Simulation summary

Crystal  Space group  System  Theory  Remark  Result  experimental value
cubic GaP  -  (110) face, 17.5 Å film  r2SCAN  -  ionization energy 5.53 eV  ionisation energy 6.01 eV ((110) face)
monoclinic Se2S  C2  -  PBE+D3(BJ)  doubtful  average ε∞ 13.09; direction-averaged n(0) 3.618  -
tetragonal ordered Hf0.5Zr0.5C  P4/mmm  (110) face, 7.0 Å film  LDA  -  work function 4.23 eV  -
fergusonite TaLuO4  C2/c  (010) face, 10.9 Å film  PBE  -  ionization energy 7.16 eV  -
tetragonal TaAs  I41md  -  PBEsol  -  computed highest occupied to lowest unoccupied eigenvalue gap 0.000 eV  -
ordered TaAs0.5P0.5  -  (11-20) film, about 10 Å thick, with Sb for the outermost As  HSE06  doubtful: the gap is so narrow that the bands may be crossed or inverted  computed band gap Eg 0.12 eV  -
rhombohedral ZnGeN2  R3m  (11-20) face, 8.0 Å film  PBEsol  -  electron affinity 5.13 eV  -
TiPtSi2  Pmc21  -  r2SCAN  -  E_form -0.52 eV per atom  -